First-principles data

Formula, Symmetry, Method, Result, experiment
rhombohedral SbS2H, "R3m, rhombohedral", RPA@r2SCAN, E_f 0.4 eV/atom, -
monoclinic C7H8N2O2, "Cc, monoclinic", rVV10, cell volume per atom 9 Å³/atom, "volume 9.56 Å³/atom (150 K, diffraction)"